Calculations on HfMo2C3 (P-3m1) with AM05 yield an energy of formation of -0.30 eV per atom.

Calculations on Al4S2TeSe3 (P1) with WC (remark: doubtful: it includes the strain energy of another functional's geometry) yield an energy of mixing from Al2SSe2 and Al2STe2 in the Imm2 structure of 9.330 meV/atom.

Calculations on ScInZr2N4 (Cmmm) with r²SCAN+SOC yield an energy of formation of -1.41 eV per atom.

With r²SCAN, we obtain for Ti2WAl (P4/mmm) a lattice constant a of 3.249 Å, a lattice constant c of 6.101 Å, a density of 7.904 g/cm³, a mean distance to the nearest neighbour of 2.737 Å and a mean distance from Ti to its 14 nearest neighbours of 2.940 Å.

With mTASK, we obtain for LiCdTeI (R3m) (remark: doubtful) a hole mass (harmonic mean over directions) of 0.353 m_e.

Calculations on SrMg2Ag4 (I4/mmm) with PBEsol yield a lowest optical phonon at the zone centre (negative if imaginary) of 66.81 cm⁻¹, a resistivity from phonons at 300 K (in the basal plane) of 10.01 μΩ cm, a resistivity from phonons at 300 K (along c) of 10.49 μΩ cm, an electron-phonon coupling constant λ of 0.264 and an electrons' mean free path at 300 K of 15.34 nm.

Calculations on Mo2Zn2C (P63/mmc) with PBEsol yield a density of states within about 0.2 eV of the Fermi level of 0.782 states/eV per atom.

Calculations on Li2AgZn (P4/mmm) (at 6 gigapascals) with HSE06 yield a lowest optical phonon at the zone centre (negative if imaginary) of 114.3 cm⁻¹.

With SCAN, we obtain for Ta2ZrMoP4 (Pmm2) a theoretical band gap of 0.00 eV.

Calculations on RbInSbH (P3m1) with PBEsol yield an energy of formation of -0.28 eV per atom.

Calculations on Hf2CrN (Immm) with PBEsol yield a density of 11.88 g/cm³, a mean distance to the nearest neighbour of 2.031 Å, a lattice constant a of 3.228 Å, a lattice constant b of 3.676 Å, a lattice constant c of 9.969 Å and a mean distance from the Cr site to its 2 nearest neighbours of 1.838 Å.

With PET-MAD-S 1.6 (machine-learned potential), we obtain for Cs2NaAlBr3F3 (Fmm2) (remark: doubtful: the cell and its end members may not have kept one structure) an energy of mixing from Cs2NaAlF6 and Cs2NaAlBr6 in the Fm-3m structure of 39.90 meV/atom.

With r²SCAN, we obtain for ordered Sn0.2Si0.8C (P3m1) a mean electron mass of 0.36 electron masses.

With PBEsol, we obtain for In5Al3P4Sb4 (R3m) an energy of formation of -0.15 eV per atom.

Calculations on Y3FeZn2 (P4/mmm) with HSE06 (remark: doubtful: the cell isn't fully relaxed) yield a volume of 23.1 Å³ per atom.

Calculations on HfTeSe (C2/m) (biaxial ε∥ = +1.5%, (100) plane) with optB88-vdW yield a volume of 29.3 Å³ per atom.

Calculations on YTlPbI6 (P312) with evGW0@r²SCAN yield a theoretical smallest direct gap of 4.663 eV.

With BLYP, we obtain for CrMo2Pt6Zn3 (Cmmm) (remark: not the ground state) a theoretical band gap of 0.00 eV.

With PBEsol, we obtain for BeHgZn2S4 (R3m) (under uniaxial strain of -0.75% in the [1-100] direction) (remark: without LO-TO splitting) a top optical phonon of 591 cm⁻¹.

With AM05, we obtain for TaCo2P2 (P-3m1) an energy of formation of -0.77 eV per atom.

Calculations on Al3GaPAsSb2 (Amm2) with PBEsol yield a shear modulus (Hill average) of 35.08 GPa, a Young's modulus (Hill average) of 88.86 GPa, a highest zone-centre vibration of the computed cell of 379.5 cm⁻¹, an energy of mixing from Ga4PAsSb2 and Al4PAsSb2 in the Amm2 structure of 6.857 meV/atom, a Poisson's ratio (Hill average) of 0.267 and a Vickers hardness (empirical estimate) of 5.297 GPa.

With r²SCAN, we obtain for Ir2Ag5 (C2/m) a volume of 16.5 Å³ per atom.

Calculations on PtAg3 (Pm-3m) (-1% uniaxial strain along [001]) with HISS yield a density of states within about 0.2 eV of the Fermi level of 0.234 states/eV per atom, a mean Fermi velocity of 11.89 10⁵ m/s, an energy relative to the unstrained cell of 0.070 meV/atom and a uniaxial stress, positive in tension of -0.376 GPa.

Calculations on α-AgGaO2 (R-3m) (under uniaxial strain of -3% in the [0001] direction) with B3LYP yield a theoretical smallest direct gap of 4.170 eV. When unstrained AgGaO2 (Pna21) is measured, the band gap is 2.2 eV (powder).

With PBEsol, we obtain for Co2Ni3Ag (P4/mmm) a volume of 11.5 Å³ per atom.

Calculations on Zn3ScAlS6 (R3m) with r²SCAN+D3(BJ) yield a volume of 19.9 Å³ per atom.

Calculations on VO (P4/nmm) (+2.25% shear strain between [100] and [001]) with HSE06 yield a lowest optical phonon at the zone centre (negative if imaginary) of 101.0 cm⁻¹.

Calculations on SiGe7 (P-4m2) (at 4 GPa) with Tersoff (force field) (remark: without LO-TO splitting) yield a top optical phonon of 458 cm⁻¹.

With r²SCAN, we obtain for TaCuZn2 (P4mm) a resistivity at 300 K of 11.4 μΩ cm.

Calculations on PtN2 (Pa-3) (+2.4% biaxial strain in the (001) plane, other dimensions held) with PBEsol (remark: doubtful) yield a static permittivity of 23.8.

With SOGGA11, we obtain for Fe2InPb (Imm2) a density of states within about 0.4 eV of the Fermi level of 0.785 states/eV per atom, a spin polarisation near the Fermi level of -32.48 %, a largest spin moment on one atom of 2.090 μB and an energy of mixing from FeIn and FePb in the P6/mmm structure of -39.21 meV/atom.

Calculations on τ-MnAl with AM05 yield a net moment of 1.13 μB per atom.